Crystal; Symmetry; experiment; Theory; Volume per atom [Å^3/atom]
Pb2IClF2; P4mm; -; r2SCANh; 23.6
Pb2ZnWO6; R3; -; r2SCAN; 13.0
Na2UF6; P4/nmm; Na2UF6 (P3): volume = 13.01 Å³/atom (diffraction); r2SCAN+U; 13.6
RbLiHfF6; F-43m; -; r2SCAN; 15.5
Co5Mn3Te8; P-4m2; -; r2SCAN; 28.1
Co2FeCl7; P1; -; r2SCAN+U; 23.2
NaBi(CO3)2; I222; -; r2SCAN; 17.3
S; P3121; S (Fddd): volume = 25.52 Å³/atom (diffraction); r2SCAN+rVV10; 24.7
Li4Co5O10; R-3m; -; r2SCAN; 8.2
Mg2MnRh; Fm-3m; -; r2SCAN; 15.9
KRu(PO4)2; C2/m; -; r2SCAN; 13.9
CaCu2S2; Pnnm; -; r2SCAN+rVV10; 17.7